Crystal, Symmetry, Case, Method, Result, experiment
elpasolite Cs2LiYCl6, -, at 3 GPa, HSE06+D3(BJ), calculated E_g 6.29 eV, Cs2LiYCl6 (Fm-3m) at ambient pressure: band gap 7.5 eV (estimate from optical spectroscopy)
InNa3Se2, Pmmm, -, HSEsol, calculated E_g 0.00 eV, -
HfZr4N5, I4/m, -, MACE-MPA-0 (machine-learned potential), B_0 256 GPa, -
Ba3Mg2ZnB3O9F3, R3, -, SevenNet-0 (machine-learned potential), average volume per atom 14.1 Å³ per atom, -
Li4ScNbN4, P2/m, -, PET-OMat-S (machine-learned potential), average volume per atom 9.7 Å³ per atom, -
Mg3HgS4, P3m1, -, PET-OMat-S (machine-learned potential), average volume per atom 24.0 Å³ per atom, -
Mg2TiGeO6, R3, -, DFT (PBE), calculated E_g^dir 3.301 eV, -
PtCuAl2, P2_1, +3.6% shear strain between [100] and [010], DFT (PBE), calculated E_g 0.00 eV, -